CsDyS2 (R-3m): theory against experiment

### Lattice constant a
| source | value | notes |
|---|---|---|
| DFT-PBEsol | 4.035 Å | calculated |
| measured | 4.058 Å | - |

### Lattice constant c
| source | value | notes |
|---|---|---|
| DFT-PBEsol | 23.75 Å | calculated |
| measured | 24.008 Å | - |